First-principles data

Compound  Space group  Case  experiment  Method  Remark  Result
Ba4PtNi  C2/m  -  -  DFT-PBEsol  -  volume 41.2 Å³ per atom
PdMn  P4/mmm  -  a = 2.877, c = 3.585 Å (diffraction)  DFT-PBEsol  -  lattice constant a 2.773 Å; lattice constant c 3.627 Å; density 9.609 g/cm³; mean distance to the nearest neighbour 2.671 Å
HgSbAs  R3m  -  -  SevenNet-0 (machine-learned potential)  doubtful: it includes the strain energy of another functional's geometry  energy of formation 0.05 eV per atom
AuTa  Cmme  -  -  DFT-r2SCAN  -  transverse speed of sound in a polycrystal 1.337 km/s; elastic Debye temperature 173.6 K
SnPtO4  I41md  -  -  SCAN  -  mean electron mass 0.46 electron masses
In2Pd4SmMg  R-3m  -  -  DFT-PBEsol  -  net moment 0.70 μB per atom
MnAu2F6  C2/m  -  -  vdW-DF-C09  -  net moment 0.34 μB per atom
Pb2BaO3  C2/c  at 2 GPa  -  MS1  -  onset of strong absorption (10 per μm) 2.539 eV; reflectance at 589 nm 23.38 %; refractive index at 589 nm 2.867; extinction coefficient at 589 nm 0.109; refractive index at 193 nm 1.547; extinction coefficient at 193 nm 1.431
K3SbO4  Imm2  -  -  SCAN0  -  calculated smallest direct gap 4.898 eV
Sn2Zn2Au2Sc3  Cm  -  -  DFT-PBEsol  -  bulk modulus 94 GPa
C10H4F2O2S  Pnma  at 3 GPa  -  rVV10  -  mean electron mass 2.04 electron masses
Zn4STe3  P3m1  -  -  DFT-PBEsol  -  lattice constant a 4.167 Å; lattice constant c 13.67 Å; density 5.465 g/cm³; mean distance to the nearest neighbour 2.508 Å
Al5Co2Ta  I4/mmm  -  -  RPA@r2SCAN  -  energy of formation -0.41 eV per atom
Bi3Mg4K  R-3m  -  -  DFT-HSE06  -  energy of formation -0.43 eV per atom
LiYI4  P2/m  -  -  r2SCAN+D3(BJ)  -  lattice constant a 7.371 Å; lattice constant b 4.311 Å; lattice constant c 7.385 Å; density 4.507 g/cm³; mean distance to the nearest neighbour 3.002 Å
HgCdSe2  I-42d  -  -  vdW-DF3-opt2  -  energy of formation -0.34 eV per atom
Al2Nb3  P4/mbm  at 5 GPa  -  vdW-DF-C09  -  density of states within about 0.2 eV of the Fermi level 0.402 states/eV per atom
Mo2Ta  P6_3/mmc  -  -  DFT-PBEsol  -  elastic constant C33 310.2 GPa; elastic constant C44 45.79 GPa; Poisson's ratio (Hill average) 0.392; longitudinal speed of sound in a polycrystal 5.115 km/s; transverse speed of sound in a polycrystal 2.158 km/s; elastic Debye temperature 284.4 K
SnRb2Sb2  Ibam  -  -  DFT-PBEsol  doubtful  static permittivity 13.6
RuLiSi2O6  R3  -  -  CHGNet 0.3.0 (machine-learned potential)  -  elastic constant C44 81.69 GPa; Poisson's ratio (Hill average) 0.322; longitudinal speed of sound in a polycrystal 8.079 km/s; transverse speed of sound in a polycrystal 4.144 km/s; elastic Debye temperature 672.2 K
NiRu3W2  Cm  +2.4% biaxial strain in the (100) plane  -  r2SCAN+SOC  -  calculated band gap 0.00 eV
Ga2AlP2As  Pmm2  -  -  PET-MAD-S 1.6 (machine-learned potential)  -  elastic Debye temperature 403.8 K
Sn2AgSe3  Immm  +2% biaxial strain in the (001) plane  -  DFT-r2SCAN  -  density of states within about 0.2 eV of the Fermi level 0.352 states/eV per atom; energy relative to the unstrained cell 5.510 meV/atom; mean in-plane stress, positive in tension 1.835 GPa
AgTi2  Cmmm  -  -  EAM (force field)  -  volume 17.9 Å³ per atom
Ti6PtIn  Pm-3  at 1.5 GPa  -  SCAN+rVV10  -  volume 16.3 Å³ per atom
hcp Mg  -  +2% biaxial strain in the (0001) plane  -  DFT-PBEsol  doubtful: the k-mesh, or the interpolation on it, may be too coarse  energy relative to the unstrained cell 3.040 meV/atom; mean in-plane stress, positive in tension 1.460 GPa
Al4B3Sb7  Imm2  -  -  SCAN  doubtful: it includes the strain energy of another functional's geometry  energy of formation 0.18 eV per atom
Cr2Ba3O8  R-3m  +1.5% biaxial strain in the (10-10) plane  unstrained Cr2Ba3O8 (R-3m): volume 15.68 Å³/atom (296 K, diffraction)  DFT-r2SCAN  -  volume 15.9 Å³ per atom
VTi2HfO8  C222  -  -  DFT-HSE06  -  calculated band gap 2.51 eV
SnY4SbS2  P2/m  -0.8% biaxial strain in the (010) plane  -  AM05  -  density of states within about 0.2 eV of the Fermi level 0.334 states/eV per atom
AsS3F  Pc  -  -  r2SCAN+D3(BJ)  -  energy of formation -0.50 eV per atom
Ca3SiO5  I4/mcm  -  -  DFT-r2SCAN  -  bulk modulus 108 GPa